We ran LDA on a sheet of hexagonal hafnium(IV) sulfide (space group P6₃/mmc) (number of layers: 1) and found that its valence band maximum below the vacuum level is 7.04 eV.
We ran PBEsol on a (100) film of Ga2Al2P3Cl3 (about 10 Å thick (on the ordered crystal's own axes), with As for the outermost P) and found that its valence band maximum below the vacuum level is 5.36 eV.
We ran PBE+D3(BJ) on a (100)-oriented surface of orthorhombic Na₄AgCl₅ (space group Immm) (film thickness 6.0 Å) and found that its valence band maximum below the vacuum level is 4.98 eV.
When a (112̄0)-oriented surface of trigonal Hg₃S₂Te (space group P3m1) (film thickness 4.3 Å) is calculated with LDA, the valence band maximum below the vacuum level is 5.45 eV.
When a (112̄0)-oriented surface of trigonal CdZnTe₂ (space group P3m1) (film thickness 6.8 Å) is calculated with PBE, the valence band maximum below the vacuum level is 5.48 eV.
We ran HSE06 on a sheet of Sn4SeS7 (remark: doubtful) and found that its valence band maximum below the vacuum level is 7.07 eV.
We ran r2SCAN on a (100)-oriented surface of tetragonal YAgTe₂ (space group P4̄2₁m) (film thickness 6.9 Å) and found that its valence band maximum below the vacuum level is 5.61 eV.
We ran PBEsol on a (001)-oriented surface of alpha-PbO2-type tin(IV) oxide (space group Pbcn) (film thickness 5.2 Å) and found that its valence band maximum below the vacuum level is 7.39 eV. Measurements on SnO2 (rutile, P42/mnm) find an ionisation energy of 8.5 eV.
When a (010)-oriented surface of monoclinic sodium cuprate(III) (space group C2/m) (film thickness 6.9 Å) is calculated with PBE, the valence band maximum below the vacuum level is 4.14 eV.
We ran LDA on the (100) surface of Te8Se (space group C2) (11.1 Å film) and found that its valence band maximum below the vacuum level is 5.04 eV.
We ran PBEsol on a (010)-oriented surface of orthorhombic GeSnO₄ (space group Cmmm) (film thickness 13.1 Å) and found that its valence band maximum below the vacuum level is 7.48 eV.
We ran HSE06@PBE on a sheet of orthorhombic hafnium nitride bromide (space group Pmmn) (number of layers: 1) and found that its valence band maximum below the vacuum level is 6.81 eV.